optB88-vdW run on Li3InAl2Se6 (#82) finished: calculated lowest direct bandgap = 2.333 eV
DD-r2SCANH run on SrBi2In2O7 (#155) finished: calculated lowest direct bandgap = 5.460 eV
HSE06 hybrid DFT run on AlSc3GaN5 (#160) finished: calculated lowest direct bandgap = 2.352 eV
LC-ωPBE run on RbK3Na2Sb2 (#156) finished: calculated lowest direct bandgap = 4.921 eV, Hill shear modulus = 10.99 GPa, E_VRH = 27.05 GPa, second-order elastic constant C11 = 36.28 GPa, second-order elastic constant C12 = 10.23 GPa, second-order elastic constant C13 = 7.44 GPa
DD-RSH-CAM+SOC run on Zn2PCl2 (#12) finished: calculated lowest direct bandgap = 4.220 eV
HSE06 hybrid DFT run on CdTe (#160) finished: calculated lowest direct bandgap = 1.532 eV [expt.: CdTe (F-43m): band gap 1.5 eV (bulk)]
HSE06 hybrid DFT run on ordered PbSe0.5Te0.5 (#166), (0001)-plane biaxial strain: +3% finished: calculated lowest direct bandgap = 1.008 eV, total energy per atom referenced to zero strain = 11.73 meV per atom, mean in-plane stress σ_∥ (positive = tensile) = 1.912 GPa [expt.: unstrained PbSe0.5Te0.5 (alloy, Fm-3m): band gap 0.3 eV (300 K, optical gap)]
HSE03 run on half-Heusler ZrIrSb, (001)-plane biaxial strain: -1.2% finished: calculated lowest direct bandgap = 2.318 eV [expt.: unstrained ZrIrSb (F-43m): smallest direct gap 1.9 eV (powder, diffuse reflectance)]
r2SCAN meta-GGA run on M-type LuTaO4 finished: calculated lowest direct bandgap = 4.757 eV
DD-r2SCANH run on K2Ca2SbAs (#99) finished: calculated lowest direct bandgap = 2.803 eV
DFT (PBEsol) run on Ba2CN2I2 (#12) finished: calculated lowest direct bandgap = 3.703 eV
r2SCAN meta-GGA run on TiSnO4 (#119), (001)-plane biaxial strain: +4.5% finished: calculated lowest direct bandgap = 2.905 eV
HSE06 hybrid DFT run on AgZn3InO5 (#1) finished: calculated lowest direct bandgap = 1.428 eV
PBE0 run on InAl2As3 (Imm2) finished: calculated lowest direct bandgap = 2.504 eV
HSE06 hybrid DFT run on KZnP (#194) finished: calculated lowest direct bandgap = 1.706 eV
MVS run on ordered MgS0.5Se0.5 (#115) finished: calculated lowest direct bandgap = 3.946 eV
r2SCAN meta-GGA run on B3PAsSb (Imm2), at 3 GPa finished: calculated lowest direct bandgap = 0.658 eV
TASK run on ordered AlAs0.5Sb0.5 (#31), in the Ga2AsSb lattice finished: calculated lowest direct bandgap = 1.775 eV
r2SCAN+D3(BJ) run on InSCl (#156) finished: calculated lowest direct bandgap = 2.418 eV
DD-r2SCANH run on Ca2ZnTe3 (#164) finished: calculated lowest direct bandgap = 2.346 eV
evGW0@r2SCAN run on Zr2SnGeO8 (#65) finished: calculated lowest direct bandgap = 3.719 eV
r2SCANh run on InAlPAs (#25) finished: calculated lowest direct bandgap = 2.054 eV
r2SCAN50 run on MgHgZn2Se4 (#115), (001)-plane biaxial strain: -1.5% (remark: doubtful: differences from other cells or methods may come from unequal k-meshes, smearings or other settings) finished: calculated lowest direct bandgap = 4.020 eV
HSE06 hybrid DFT run on MoS3 (#60) (remark: doubtful: it relaxed to a cell whose proportions differ from the given one's by over 8%) finished: calculated lowest direct bandgap = 2.080 eV
HISS run on TiZr2Se3S3 (P1) finished: calculated lowest direct bandgap = 1.943 eV
DD-r2SCANH run on GaVO4 (Cmcm) finished: calculated lowest direct bandgap = 5.820 eV
M11-L run on Rb2CaMgF6 (#225) finished: calculated lowest direct bandgap = 7.651 eV
HSE06 hybrid DFT run on cubic TiS2 finished: calculated lowest direct bandgap = 0.252 eV
HISS+SOC run on Rb2In2SiGe3O12 (#1) finished: calculated lowest direct bandgap = 5.530 eV
DFT (PBEsol) run on AgRhSe2 (#160) (remark: doubtful: the gap is so narrow that the bands may be crossed or inverted) finished: calculated lowest direct bandgap = 0.292 eV
DFT (PBEsol) run on ordered CdS0.5Te0.5 (#115), uniaxial strain ε = +2.4% along [100] finished: calculated lowest direct bandgap = 0.401 eV
DFT (PBEsol) run on ordered Mg0.5Zn0.5O (#166) finished: calculated lowest direct bandgap = 2.880 eV [expt.: Mg0.5Zn0.5O (alloy, P63mc): band gap 4.5 eV (film)]